According to r²SCAN, TaSbAs (space group No. 12) has a formation energy per atom of -0.32 eV per atom.
According to r²SCAN, HfO(ClO2)2 (space group No. 21) has a high-frequency dielectric constant ε∞ of 3.03, a minimum optical phonon frequency at q = 0 of -64 cm-1 and a maximum phonon frequency ω_max at Γ (with NAC) of 897 cm-1.
At the r2SCAN+rVV10 level, RbCu3Br4 (space group No. 23) shows a minimum optical phonon frequency at q = 0 of 19 cm-1 and a maximum phonon frequency ω_max at Γ (with NAC) of 296 cm-1.
According to r²SCAN, PbO (space group No. 160) has a highest hole effective mass in any crystal direction of 0.494 m0 and an energy separation to the next band at the valence band maximum of 2.65 eV.
At the r²SCAN level, LiTi3N4 (space group Cmmm) shows a mean atomic volume of 9.3 A^3/atom.
According to r²SCAN, YbAg2 (space group No. 74) has a crystal density of 9.68 g/cm^3, a formation energy with respect to competing phases of -28 meV atom⁻¹, a cohesive energy of 2.89 eV per atom and a D(EF) of 0.57 per eV per atom.
According to r²SCAN, Ca2ReH6 (space group No. 225) has a formation energy per atom of -0.47 eV per atom.
According to PBEsol, Hf3H2S2 (space group No. 166) has a spin polarization of the current (negative for minority spin) of 0.0 %.
According to r2SCAN+rVV10, Hg2Zn2(SO4)3 (space group C2/c) (no spin) has a crystal density of 5.24 g/cm^3 and a cohesive energy of 3.91 eV per atom.
According to r²SCAN, perovskite SrTaO2N (space group No. 140) has an electron effective mass m* of 0.50 m0.
According to r²SCAN, LiCuHfS3 (space group No. 36) has an electron effective mass m* of 0.65 m0.
At the HSE06 level, BiTaO4 (space group C2/c) shows a calculated Eg^dir of 4.45 eV, a crystal density of 9.53 g/cm^3 and a formation energy with respect to competing phases of 47 meV atom⁻¹. As measured, BiTaO4 (phase not stated) has a density of 9.149 g/cm³ (from XRD lattice parameters). As measured, BiTaO4 (P-1) has a band gap of 3.06 eV (powder, UV-vis diffuse reflectance).